1. zinc-blende AlP [F-43m], at 1.5 GPa: r2SCAN+D3(BJ) static dielectric constant κ 9.4 [observed: AlP (F-43m) at ambient pressure: static permittivity = 9.8 (300 K)]
2. cubic perovskite BaZrO₃: LDA static dielectric constant κ 59.6 [observed: static permittivity = 40 (cubic perovskite, ceramic, 10 K, dielectric spectroscopy)]
3. MgCdZnO₃ [#44], +3% strain applied along the [100] axis: PBE (remark: doubtful) static dielectric constant κ 9.9
4. HfO₂ [#137]: PBE static dielectric constant κ 135.3 [observed: HfO2 (phase not stated): static permittivity = 21 (approximate value)]